DFT results

At the HSE06 hybrid DFT level, orthorhombic Cs2HgClBr3 (space group Immm, no. 71) (+1% biaxial strain parallel to (100), zero out-of-plane strain) shows a calculated min. direct gap of 3.108 eV.
According to r2SCAN meta-GGA, In2Ga4AlN7 (space group Imm2) has a calculated min. direct gap of 1.173 eV.
At the HSE06 hybrid DFT level, tetragonal ZnGa2Se4 (space group P-42m, no. 111) (using the ZnIn2Se4 cell parameters) shows a calculated min. direct gap of 1.553 eV. As measured, unstrained ZnGa2Se4 (defective stannite, I-42m) has a band gap of 2.32 eV (single crystal, 298 K, optical absorption).
According to DSH, Mg2CuGaTe4 (space group I-42m) has a calculated min. direct gap of 2.240 eV.